PBEsol gives Mn2FeTe3 [R32] (-2.25% biaxial strain in the (0001) plane, other dimensions held) a net magnetic moment of 1.53 μB per atom.
PBEsol gives Ti2Ta2Si3Ge [Pmm2] a density of states within about 0.2 eV of the Fermi level of 0.500 states/eV per atom.
PET-OMAD-S (machine-learned potential) gives Sn3SeTe2 [P-3m1] ((0001)-plane biaxial strain: -1.2%) (remark: without LO-TO splitting) a highest zone-center phonon frequency of 138 cm⁻¹.
MS2 gives Pb2TiSnO6 [Amm2] (remark: doubtful: it includes the strain energy of another functional's geometry) a formation energy of -2.02 eV per atom.
PET-OMat-S (machine-learned potential) predicts that Zr2Nb3C2N3 [R3m] (-2% biaxial strain in the (11-20) plane) has an energy relative to the unstrained cell of 14.17 meV/atom and a mean in-plane stress, positive in tension of -9.975 GPa.
PBE+U predicts that Rb2FeSi2O6 [C222_1] has a lattice constant a of 6.843 Å, a lattice constant b of 10.03 Å and a lattice constant c of 10.52 Å.
r2SCAN gives Li3LaPAs [P3m1] a hole mass (harmonic mean over directions) of 0.400 m_e.
SCAN predicts that a two-dimensional structure of ordered MoS1.5Se0.5 (remark: doubtful) has a hole mass (harmonic mean over directions) of 2.902 m_e.
PBEsol predicts that a two-dimensional structure of In6Se5S (uniaxial Δa/a0 = -2%, with a the shortest lattice vector) (remark: doubtful) has a hole mass (harmonic mean over directions) of 2.294 m_e.
HSE06@PBE gives ordered CsBr0.5I0.5 [P4/mmm] a theoretical smallest direct gap of 4.636 eV.
GFN1-xTB (tight binding) gives SnSi5C6 [P3m1] a mean electron effective mass of 0.48 electron masses.
PBE predicts that Pb3ZrTi2O9 [Cmmm] (at 2 GPa) has a theoretical smallest direct gap of 2.131 eV.
LDA predicts that LiBeAs [P4/nmm] has a mean electron effective mass of 0.31 electron masses.
In the lab, unstrained Ni3Fe (Pm-3m) shows a saturation moment per atom of 1.183 μB (magnetic induction). LDA predicts that awaruite (Ni3Fe) ((001)-plane biaxial strain: +1%) has a net magnetic moment of 1.15 μB per atom.
GW (G0W0 from PBE) gives MoAsF [R3m] (under uniaxial strain of +2.25% in the [1-100] direction, other dimensions fixed) a theoretical band gap of 1.52 eV.
PBEsol gives B5P3N2 [R3m] a volume of 9.3 Å³ per atom.